We ran r2SCAN+rVV10 on ordered MgTe₀.₂₅Se₀.₇₅ (space group Pmn2₁) and found that its average volume per atom is 27.7 A^3/atom.
When RbB₆ (space group Pm-3m) is calculated with DFT (r2SCAN), the average volume per atom is 11.1 A^3/atom.
When MnSnO₄ (space group Cmmm) is calculated with r2SCAN+U, the average volume per atom is 10.7 A^3/atom.
When Co3Al2Sn2 (space group Immm) is calculated with DFT (r2SCAN), the average volume per atom is 14.8 A^3/atom.
When Cr3Te4 (space group C2/m) is calculated with DFT (r2SCAN), the average volume per atom is 25.1 A^3/atom.
When Cu2MgSiSe2S2 (space group C2) is calculated with r2SCAN+rVV10, the average volume per atom is 19.9 A^3/atom.
We ran DFT (r2SCAN) on Ra₄Nb₄O₁₁ (space group P4/mmm) and found that its average volume per atom is 15.1 A^3/atom.
When Cr₅O₁₂ (space group Pbcn) is calculated with hybrid DFT (HSE06), the average volume per atom is 12.1 A^3/atom.
We ran DFT (r2SCAN) on Al₂SiTe (space group Pna2₁) and found that its average volume per atom is 26.4 A^3/atom.
We ran r2SCAN+U on MgHg2Se3 (space group Cmc21) and found that its average volume per atom is 28.4 A^3/atom.
When α-Y₂TiO₅ is calculated with hybrid DFT (HSE06), the average volume per atom is 13.3 A^3/atom.
We ran r2SCAN+rVV10 on Cs3BAs2 (space group C2/c) and found that its average volume per atom is 38.3 A^3/atom.
Measurements on FeGe (P213) find a volume of 12.89 Å³/atom (diffraction). When monoclinic FeGe is calculated with DFT (r2SCAN), the average volume per atom is 14.2 A^3/atom.
When Cd₂ZnTe₂Se (space group Cmc2₁) is calculated with r2SCAN+rVV10, the average volume per atom is 30.1 A^3/atom.
We ran DFT (r2SCAN) on Li3RhAl4 (space group I4/mmm) and found that its average volume per atom is 14.0 A^3/atom.
When Mg₂AlCr₃S₈ (space group R-3m) is calculated with DFT (r2SCAN), the average volume per atom is 18.8 A^3/atom.